First-principles data

crystal  symmetry  system  theory  volume [Å³/atom]  observed
TeSeO4  Pca2_1  -  r²SCAN+rVV10  15  TeSeO4 (P1): volume = 15.14 Å³/atom (diffraction)
Th3Bi  P4/nmm  -  r2SCAN meta-GGA  33  -
Ta8W11SnBi  P4mm  -  r2SCAN meta-GGA  18  -
SrCuAuO4  C2/c  -  HSE06 hybrid DFT  13  -
AgCu2AsTe4  I-42m  -  r2SCAN meta-GGA  28  -
Ta9W12SnBi  P4mm  -  r2SCAN meta-GGA  18  -
NiZr2Te4  Pm  no spin  r2SCAN meta-GGA  30  -
SiO2  I-43m  -  r2SCAN meta-GGA  19  SiO2 (P3221): volume = 12.56 Å³/atom (diffraction)
CdSeS  P2_13  -  r²SCAN+rVV10  23  -
Cs4NiPtAs4  C2/m  -  r2SCAN meta-GGA  33  -
Ba2Sr2Hf3Nb4O15  P4/mmm  -  r2SCAN meta-GGA  14  -
Ag3TaO4  I-43m  -  r2SCAN meta-GGA  13  -
BeAl2SnN4  Pmc2_1  -  r2SCAN meta-GGA  11  -
MoCoZn  F-43m  -  r2SCAN meta-GGA  15  -
Sc31As10S30  P1  -  r²SCAN+rVV10  21  -
CuGaSeS  I2_12_12_1  -  r²SCANh  20  -